Calculated properties

r2SCAN+rVV10 run on trigonal YNiTiS5 in P3, trigonal finished: volumetric mass density = 3.70 g/cm³, decomposition energy (negative if stable) = 82 meV/atom, cohesive energy of the solid = 5.09 eV/atom, density of states at the Fermi energy = 0.19 per eV per atom
r2SCAN+rVV10 run on monoclinic NiSi2S5 in C2/m, monoclinic finished: formation energy from the elements = -0.5 eV/atom
DFT (r2SCAN) run on monoclinic CuHfO3 in P21, monoclinic finished: calculated direct band gap = 1.06 eV
DFT (r2SCAN) run on tetragonal TaVWCrAgAl in P4mm, tetragonal finished: volume = 16 Å^3/atom
DFT (r2SCAN) run on Mg3B2N4 in Pmm2 finished: calculated band gap E_g = 0.5 eV
r2SCAN+rVV10 run on B2AsP in I-42d finished: volumetric mass density = 4.21 g/cm³, decomposition energy (negative if stable) = 9 meV/atom, cohesive energy of the solid = 5.11 eV/atom
DFT (r2SCAN) run on monoclinic Y2RuO5 in C2/m, monoclinic finished: volume = 13 Å^3/atom
DFT (r2SCAN) run on Sr3IrO5 in P-1 finished: volume = 15 Å^3/atom
DFT (r2SCAN) run on orthorhombic MnFe2 in Cmcm, orthorhombic (remark: the magnetic order is undecided) finished: magnetic moment = 3.1 μ_B/atom
DFT (r2SCAN) run on monoclinic Mn2CoGe in Cm, monoclinic finished: volume = 13 Å^3/atom
DFT (r2SCAN) run on trigonal Ba3Pb4Ge2 (01-13) surface in P-3m1, trigonal finished: γ_surf = 0.5 J m-2
DFT (r2SCAN) run on monoclinic K2Se2O7 in C2, monoclinic finished: volume = 19 Å^3/atom
r2SCAN+rVV10 run on monoclinic P12O25 in P21/m, monoclinic finished: formation energy from the elements = -2.0 eV/atom
DFT (r2SCAN) run on orthorhombic W6B in Cmcm, orthorhombic finished: magnetic moment = 0.0 μ_B/atom
DFT (r2SCAN) run on orthorhombic Tc4Os3Al in Pmma, orthorhombic finished: formation energy from the elements = -0.1 eV/atom
DFT (r2SCAN) run on Ba2MoTcO6 in P4/mmm finished: formation energy from the elements = -2.5 eV/atom
r2SCAN+U run on monoclinic Li9Fe6V(PO4)8 in Pm, monoclinic finished: bulk elastic modulus = 96 GPa
r2SCAN+DMFT at 600 K with a fixed double counting run on tetragonal Zr2Fe2Sn in P4/mbm, tetragonal, double counting: fixed, bands: r2scan, kelvin: 600 finished: smaller of the magnetic-ion shares of the valence and conduction band edge states in DMFT, taken as 0 when no gap exists or a wide band sets it = 0.00 %
r2SCAN+U run on orthorhombic Lu2NiO4 in Pbca, orthorhombic finished: largest site-resolved magnetic moment = 1.67 μB, volume magnetization μ_0M = 0.00 T, energy gain of the FM state over the most stable alternative spin configuration = -41 meV per magnetic atom
AFQMC on the volume (against r2SCAN) run on cubic Rb3OI in Pm-3m, cubic finished: ΔV/V (AFQMC − DFT) = -1.8 %
DFT (r2SCAN) run on tetragonal Tb2FeCoC2 in P42/mcm, tetragonal finished: bulk elastic modulus = 129 GPa
r2SCAN+rVV10 run on orthorhombic BiScTe3 in Pnma, orthorhombic finished: magnetic moment = 0.0 μ_B/atom
r2SCAN+rVV10 run on triclinic SmBiMoO5 in P-1, triclinic finished: volumetric mass density = 8.15 g/cm³, decomposition energy (negative if stable) = 94 meV/atom
DFT (r2SCAN) run on FeBeSi in Fdd2 finished: rigidity modulus = 162.4 GPa, Young's modulus (Y) = 390 GPa
DFT (r2SCAN) run on Li3CuBeS3 in Cm finished: volumetric mass density = 2.56 g/cm³, decomposition energy (negative if stable) = 84 meV/atom, cohesive energy of the solid = 3.77 eV/atom
DFT (r2SCAN) run on orthorhombic Eu2Y2Se5 in Pbam, orthorhombic finished: volumetric mass density = 5.73 g/cm³, decomposition energy (negative if stable) = 21 meV/atom, cohesive energy of the solid = 5.05 eV/atom, density of states at the Fermi energy = 0.17 per eV per atom
the learned potential PET-MAD, at its own relaxed structure and not DFT's run on orthorhombic Pd2Si in Pnma, orthorhombic finished: MLIP-relaxed volume = 14.22 Å^3/atom, ML-potential energy of formation for structures optimised with the same potential = -0.687 eV/atom, formation energy with respect to competing phases, with relaxations and energies from the same ML interatomic potential = -94 meV/atom; vs experimental value: Pd2Si (P-62m): formation enthalpy = -240 kJ/mol (298 K); Pd2Si (P-62m): volume = 13.94 Å³/atom (diffraction)
r2SCAN+rVV10 run on monoclinic CoMnO3(OH) in Pm, monoclinic finished: volume = 8 Å^3/atom
r2SCAN+rVV10 run on tetragonal LaPtSi in I41md, tetragonal finished: volume = 22 Å^3/atom
r2SCAN+rVV10, harmonic run on CdI2-type SiS2 in P-3m1 finished: lowest optical phonon frequency ω_opt(Γ) in r2SCAN (< 0 if imaginary) = 239 cm⁻¹, highest Γ-point phonon frequency without LO-TO splitting (r2SCAN) = 576 cm⁻¹, r2SCAN frequency of the softest cell-doubling mode (imaginary shown as negative) = 34 cm⁻¹, most negative vibrational frequency with the r2SCAN meta-GGA (0 if all frequencies are real) = 0 cm⁻¹, ω_max (r2SCAN) = 593 cm⁻¹, avg. phonon freq. (DFT, r2SCAN) = 304 cm⁻¹; vs experimental value: SiS2 (bulk chain structure of edge-sharing tetrahedra, Ibam): highest zone-centre phonon = 630 cm⁻¹ (Raman)
r2SCAN+rVV10 run on Al2Sn3N4 in P-3m1 finished: magnetic moment = 0.0 μ_B/atom
DFT (r2SCAN) run on rhombohedral MoTcC2 in R-3m, rhombohedral finished: bulk elastic modulus = 364 GPa